{"formula": "AlSb", "sg": "F-43m", "case": "+3% biaxial strain in the (001) plane", "xc": "r²SCAN", "mass density [g cm⁻³]": 4.058, "average nearest-neighbor distance [Å]": 2.706, "shortest Sb–neighbor distance in the first coordination shell [Å]": 2.706, "longest Sb bond length in the first coordination shell [Å]": 2.706, "strain component in the direction normal to (001) [%]": -2.913, "lab value": "unstrained AlSb (zincblende, F-43m): density = 4.22 g/cm³"}
{"formula": "SbInSe2Te", "sg": "R3m", "xc": "PBE+D3(BJ)", "mass density [g cm⁻³]": 6.310, "average nearest-neighbor distance [Å]": 2.854, "a [Å]": 4.121, "c [Å]": 28.02, "average of the 6 shortest interatomic distances from the In site [Å]": 2.898}
{"formula": "SrPbSc4O8", "sg": "Amm2", "xc": "GGA-PBE", "mass density [g cm⁻³]": 5.475, "average nearest-neighbor distance [Å]": 2.157, "a [Å]": 10.77, "lattice parameter b [Å]": 3.216, "c [Å]": 10.55, "average of the 6 shortest interatomic distances from the Sc site [Å]": 2.166}
{"formula": "rutile germanium dioxide", "sg": "P4_2/mnm", "xc": "GGA-PBEsol", "mass density [g cm⁻³]": 6.143, "average nearest-neighbor distance [Å]": 1.885, "a [Å]": 4.426, "c [Å]": 2.887, "average of the 6 shortest interatomic distances from the Ge site [Å]": 1.896, "lab value": "density = 6.239 g/cm³ (α, tetragonal, 293 K), a = 4.395, c = 2.86 Å (X-ray diffraction)"}
{"formula": "Au4ZrS4", "sg": "I-42m", "xc": "GGA-PBE", "mass density [g cm⁻³]": 7.985, "average nearest-neighbor distance [Å]": 2.522, "a [Å]": 5.983, "c [Å]": 11.70, "average of the 4 shortest interatomic distances from the Zr site [Å]": 2.506}
{"formula": "CuO (cupric oxide)", "sg": "P4/nmm", "xc": "r²SCAN+rVV10", "mass density [g cm⁻³]": 5.808, "average nearest-neighbor distance [Å]": 1.929, "a [Å]": 3.817, "c [Å]": 3.123, "average of the 4 shortest interatomic distances from the Cu site [Å]": 1.929, "lab value": "CuO (tenorite, C2/c): density = 6450 kg/m³"}
{"formula": "InGaSb2", "sg": "P3m1", "xc": "GGA-PBEsol", "mass density [g cm⁻³]": 5.621, "average nearest-neighbor distance [Å]": 2.714, "a [Å]": 4.460, "c [Å]": 14.68, "average of the 4 shortest interatomic distances from the Sb site [Å]": 2.740}
{"formula": "Zr3TiSiAl3", "sg": "Pm", "xc": "GGA-PBE", "mass density [g cm⁻³]": 4.925, "average nearest-neighbor distance [Å]": 2.837, "a [Å]": 5.969, "lattice parameter b [Å]": 2.972, "c [Å]": 8.184, "conventional unit cell angle β [°]": 90.06}
{"formula": "LaZn", "sg": "Pm-3m", "xc": "GGA-PBEsol", "mass density [g cm⁻³]": 6.731, "average nearest-neighbor distance [Å]": 3.199, "a [Å]": 3.694, "average of the 8 shortest interatomic distances from the La site [Å]": 3.199, "lab value": "a = 3.75 Å (B2 (CsCl type))"}
{"formula": "Ni2TeO", "sg": "P4/mmm", "xc": "GGA-PBEsol", "remark": "not the ground state", "mass density [g cm⁻³]": 7.589, "average nearest-neighbor distance [Å]": 2.397, "a [Å]": 3.451, "c [Å]": 4.795, "average of the 6 shortest interatomic distances from the Te site [Å]": 2.426}
{"formula": "SrPbTi2O6", "sg": "P4/mmm", "xc": "GGA-PBE", "mass density [g cm⁻³]": 6.530, "average nearest-neighbor distance [Å]": 2.136, "a [Å]": 3.954, "c [Å]": 7.915, "average of the 6 shortest interatomic distances from the Ti site [Å]": 1.978}
{"formula": "ZrSiC2", "sg": "P3m1", "xc": "GGA-PBEsol", "mass density [g cm⁻³]": 4.520, "average nearest-neighbor distance [Å]": 1.980, "a [Å]": 3.316, "c [Å]": 11.06, "average of the 4 shortest interatomic distances from the Zr site [Å]": 2.133}
{"formula": "GaAlPSb", "sg": "Pmm2", "xc": "GGA-PBEsol", "mass density [g cm⁻³]": 4.255, "average nearest-neighbor distance [Å]": 2.463, "a [Å]": 4.090, "lattice parameter b [Å]": 4.095, "c [Å]": 5.812, "average of the 4 shortest interatomic distances from the P site [Å]": 2.420}
{"formula": "PbWO5", "sg": "Amm2", "xc": "GGA-PBEsol", "mass density [g cm⁻³]": 7.429, "average nearest-neighbor distance [Å]": 1.935, "a [Å]": 3.815, "lattice parameter b [Å]": 3.787, "c [Å]": 14.57, "average of the 5 shortest interatomic distances from the Pb site [Å]": 2.152}
{"formula": "Cr6AlSiC4", "sg": "P-6m2", "xc": "GGA-PBEsol", "mass density [g cm⁻³]": 5.803, "average nearest-neighbor distance [Å]": 2.059, "a [Å]": 2.851, "c [Å]": 16.87, "first-shell ⟨d⟩ at the Cr site [Å]": 1.983}
{"formula": "Pd2InAl3", "sg": "Fmm2", "xc": "GGA-PBEsol", "mass density [g cm⁻³]": 6.695, "average nearest-neighbor distance [Å]": 2.629, "a [Å]": 5.406, "lattice parameter b [Å]": 8.877, "c [Å]": 8.447, "average of the 10 shortest interatomic distances from the Pd site [Å]": 2.671}
{"formula": "HfTiSbP", "sg": "P-3m1", "case": "P3m1 site ordering, fraction of unlike pairs = 10%", "xc": "GGA-PBE", "mass density [g cm⁻³]": 8.094, "average nearest-neighbor distance [Å]": 2.598}
{"formula": "LiPb", "sg": "Fdd2", "xc": "GGA-PBEsol", "mass density [g cm⁻³]": 7.743, "average nearest-neighbor distance [Å]": 3.000, "a [Å]": 10.66, "lattice parameter b [Å]": 11.47, "c [Å]": 6.011}
{"formula": "BSb (boron antimonide)", "sg": "Fmm2", "xc": "rev-vdW-DF2", "mass density [g cm⁻³]": 4.788, "average nearest-neighbor distance [Å]": 2.149, "a [Å]": 3.750, "c [Å]": 6.445, "average of the 3 shortest interatomic distances from the Sb site [Å]": 2.157}
{"formula": "rock-salt SiC", "sg": "Fm-3m", "case": "+2% biaxial strain in the (001) plane", "xc": "GGA-PBEsol", "mass density [g cm⁻³]": 3.949, "average nearest-neighbor distance [Å]": 1.989, "shortest C–neighbor distance in the first coordination shell [Å]": 1.989, "longest C bond length in the first coordination shell [Å]": 2.059, "strain component in the direction normal to (001) [%]": -1.477, "lab value": "unstrained SiC (hexagonal, P63mc): density = 3.21 g/cm³ (293 K)"}
{"formula": "cubic titanium trialuminide", "xc": "GGA-PBEsol", "mass density [g cm⁻³]": 3.473, "average nearest-neighbor distance [Å]": 2.792, "a [Å]": 3.949, "average of the 12 shortest interatomic distances from the Al site [Å]": 2.792, "lab value": "a = 3.967 Å (metastable L1_2, AuCu3 type, made by mechanical alloying); TiAl3 (I4/mmm): density = 3.35 g/cm³"}
{"formula": "RhNi2AgAl4", "sg": "P4/mmm", "xc": "LDA", "mass density [g cm⁻³]": 7.052, "average nearest-neighbor distance [Å]": 2.537, "a [Å]": 4.151, "c [Å]": 5.959, "average of the 8 shortest interatomic distances from the Rh site [Å]": 2.518}
{"formula": "Rb2NbPAs", "sg": "Immm", "xc": "GGA-PBEsol", "mass density [g cm⁻³]": 3.951, "average nearest-neighbor distance [Å]": 2.821, "a [Å]": 4.897, "lattice parameter b [Å]": 5.052, "c [Å]": 12.56, "average of the 4 shortest interatomic distances from the Nb site [Å]": 2.487}
{"formula": "InC", "sg": "Fm-3m", "xc": "GGA-PBEsol", "mass density [g cm⁻³]": 7.780, "average nearest-neighbor distance [Å]": 2.383, "a [Å]": 4.766, "average of the 6 shortest interatomic distances from the In site [Å]": 2.383}
{"formula": "Nb4CoS8", "sg": "P6_3/mmc", "xc": "GGA-PBEsol", "mass density [g cm⁻³]": 5.344, "average nearest-neighbor distance [Å]": 2.358, "a [Å]": 6.565, "c [Å]": 11.44, "average of the 6 shortest interatomic distances from the Co site [Å]": 2.291}
{"formula": "L10 iron platinum", "xc": "GGA-PBEsol", "mass density [g cm⁻³]": 15.54, "average nearest-neighbor distance [Å]": 2.657, "a [Å]": 2.686, "c [Å]": 3.717, "average of the 12 shortest interatomic distances from the Fe site [Å]": 2.667, "lab value": "a = 2.722, c = 3.7 Å (diffraction); FePt (tetraferroplatinum, P4/mmm): density = 15.07 g/cm³"}
{"formula": "zinc blende boron phosphide", "sg": "F-43m", "xc": "GGA-PBE", "mass density [g cm⁻³]": 2.944, "average nearest-neighbor distance [Å]": 1.971, "a [Å]": 4.551, "average of the 4 shortest interatomic distances from the B site [Å]": 1.971, "lab value": "density = 2.9 g/cm³, a = 4.537 Å (zinc blende)"}
{"formula": "LuScAl2O6", "sg": "Imm2", "xc": "GGA-PBEsol", "mass density [g cm⁻³]": 6.324, "average nearest-neighbor distance [Å]": 1.931, "a [Å]": 5.148, "lattice parameter b [Å]": 7.396, "c [Å]": 5.101, "average of the 5 shortest interatomic distances from the Lu site [Å]": 2.232}
{"formula": "CuSbTe2", "sg": "R-3m", "xc": "GGA-PBEsol", "mass density [g cm⁻³]": 7.440, "average nearest-neighbor distance [Å]": 2.841, "a [Å]": 4.103, "c [Å]": 20.23, "average of the 6 shortest interatomic distances from the Te site [Å]": 2.915}
{"formula": "ZrZn3", "sg": "Pm-3m", "xc": "GGA-PBEsol", "mass density [g cm⁻³]": 7.410, "average nearest-neighbor distance [Å]": 2.834, "a [Å]": 4.008, "average of the 12 shortest interatomic distances from the Zr site [Å]": 2.834}
{"formula": "MgTe (magnesium telluride)", "sg": "P6_3mc", "xc": "GGA-PBEsol", "mass density [g cm⁻³]": 3.775, "average nearest-neighbor distance [Å]": 2.789, "a [Å]": 4.559, "c [Å]": 14.85, "average of the 4 shortest interatomic distances from the Mg site [Å]": 2.789, "lab value": "MgTe (wurtzite, P63mc): density = 3.86 g/cm³ (calculated (X-ray) density)"}
{"formula": "cubic strontium titanate", "sg": "Pm-3m", "case": "+0.8% biaxial strain parallel to (001)", "xc": "LDA", "mass density [g cm⁻³]": 5.231, "average nearest-neighbor distance [Å]": 2.094, "shortest Sr–neighbor distance in the first coordination shell [Å]": 2.735, "longest Sr bond length in the first coordination shell [Å]": 2.752, "strain component in the direction normal to (001) [%]": -0.448, "lab value": "unstrained SrTiO3 (cubic, Pm-3m): density = 5.1 g/cm³ (298 K)"}